First-principles data

* CdI2-type IrTe2: rev-vdW-DF2 atomic volume 25 Å^3/atom; vs experimental value: IrTe2 (C2): volume 23.77 Å³/atom (100 K, diffraction)
* K4ZnBi2 (space group C2221): DFT-r2SCAN atomic volume 41 Å^3/atom; vs experimental value: volume 40.82 Å³/atom (293 K, diffraction)